Calculated properties

## La<sub>2</sub>Al<sub>3</sub>Si<sub>3</sub> (P3m1)
DFT-r2SCAN results
bulk modulus B: 79 GPa

## V<sub>5</sub>B<sub>6</sub> (Cmmm)
DFT-r2SCAN results
bulk modulus B: 291 GPa

## SiB<sub>31</sub>P<sub>32</sub> (P-43m)
r2SCAN+rVV10 results
bulk modulus B: 169 GPa

## TiNi<sub>5</sub>Te<sub>2</sub> (I4/mmm)
DFT-r2SCAN results
bulk modulus B: 36 GPa

## Cs<sub>2</sub>P<sub>2</sub>S<sub>6</sub> (Immm)
DFT-r2SCAN results
bulk modulus B: 9 GPa

## YCu2As2 (P-3m1), no spin
r2SCAN+rVV10 results
bulk modulus B: 100 GPa

## ZnGe<sub>2</sub>F<sub>6</sub> (Pmn2<sub>1</sub>)
r2SCAN+rVV10 results
bulk modulus B: 32 GPa

## FeCrO(PO<sub>4</sub>) (Pnma)
r2SCAN+U results
bulk modulus B: 156 GPa

## khatyrkite (copper dialuminide)
DFT-r2SCAN results
bulk modulus B: 114 GPa
measured: bulk modulus = 113.4 GPa (4.2 K, ultrasonic pulse-echo)

## TaNb2AuC2S (P-6m2)
DFT-r2SCAN results
bulk modulus B: 199 GPa

## LaTiTaO6 (P-31m)
DFT-r2SCAN results
bulk modulus B: 130 GPa

## K<sub>3</sub>Mo<sub>4</sub>O<sub>12</sub> (R-3)
r2SCAN+U results
bulk modulus B: 26 GPa

## Ca<sub>6</sub>Ga<sub>2</sub>O (P2<sub>1</sub>/c)
DFT-r2SCAN results
bulk modulus B: 30 GPa

## Gd<sub>3</sub>AlS<sub>6</sub> (Cmc2<sub>1</sub>)
DFT-r2SCAN results
bulk modulus B: 68 GPa

## Li2MgSiTe4 (Pc)
DFT-r2SCAN results
bulk modulus B: 27 GPa

## OsGa<sub>2</sub> (Fddd)
r2SCAN+rVV10 results
bulk modulus B: 208 GPa

## KBaScMoO<sub>6</sub> (P4<sub>2</sub>/mmc)
DFT-r2SCAN results
bulk modulus B: 156 GPa

## Cs<sub>2</sub>AgTaTe<sub>4</sub> (Fddd)
DFT-r2SCAN results
bulk modulus B: 13 GPa

## MnFe<sub>3</sub>Co<sub>4</sub> (Im-3m)
DFT-r2SCAN results
bulk modulus B: 204 GPa

## Zr<sub>2</sub>N<sub>2</sub>Po (P-3m1)
r2SCAN+rVV10 results
bulk modulus B: 132 GPa

## BeSc<sub>2</sub>S<sub>4</sub> (Pnma)
DFT-r2SCAN results
bulk modulus B: 82 GPa

## CrSn<sub>6</sub>Ge<sub>6</sub>Te<sub>13</sub> (R3)
DFT-r2SCAN results
bulk modulus B: 32 GPa

## Pt<sub>2</sub>Ti<sub>4</sub>N<sub>3</sub> (P-3m1)
DFT-PBEsol results
bulk modulus B: 257 GPa

## Sc4Ta2C5 (C2/m)
DFT-r2SCAN results
bulk modulus B: 175 GPa